DFT results

At the PBE+U level, EuCu9Sn4 in I4/mcm shows a net magnetic moment μ of 0.50 Bohr magnetons per atom.
According to DFT-PBEsol, Co2 Fe6 Mn1 Ni1 in P4mm, no. 99 (P4mm order with 0% unlike pairs) has a net magnetic moment μ of 1.99 Bohr magnetons per atom.
According to DFT-HSE06, Cl6 Ga1 Ru1 in R-3, no. 148 (+1.5% biaxial strain in the (0001) plane) has a net magnetic moment μ of 0.12 Bohr magnetons per atom.
At the TM level, Fe3Sn in P63/mmc (+0.5% biaxial strain in the (10-10) plane) shows a net magnetic moment μ of 1.71 Bohr magnetons per atom. Experimentally, unstrained Fe3Sn (P63/mmc) has a saturation moment per atom of 1.7 μB (single crystal, 2 K, SQUID magnetometry).
At the DFT-PBEsol level, Eu2STe in P4/mmm (+3% uniaxial strain along [100], other dimensions held) shows a net magnetic moment μ of 3.48 Bohr magnetons per atom.
According to MVS, Er1 Nb1 O6 Pb2 in Fm-3m, no. 225 has a net magnetic moment μ of 0.30 Bohr magnetons per atom.
According to DFT-HSE06, manganese mononitride in I4/mmm, no. 139 (+1% biaxial strain in the (100) plane) has a net magnetic moment μ of 0.00 Bohr magnetons per atom.
According to SCAN, Bi1 Mn1 O3 in Pm-3m, no. 221 has a net magnetic moment μ of 0.76 Bohr magnetons per atom. In experiments on Bi1 Mn1 O3 (phase not stated), the saturation moment per atom is 0.72 μB (polycrystal, bulk).
According to DFT-r2SCAN, Cr1 F6 Ni1 in R-3, no. 148 has a net magnetic moment μ of 0.00 Bohr magnetons per atom.
At the DFT-PBEsol level, Co4 Nb1 Ti5 in P4/mmm, no. 123 shows a net magnetic moment μ of 0.19 Bohr magnetons per atom.
At the DFT-r2SCAN level, Bi2 Mg1 Mn4 Pd8 Zn1 in C2/m, no. 12 shows a net magnetic moment μ of 1.14 Bohr magnetons per atom.
According to DFT (LDA), Fe1 Ni1 Pd2 in P4/mmm, no. 123 (+1% biaxial strain in the (001) plane) has a net magnetic moment μ of 1.12 Bohr magnetons per atom.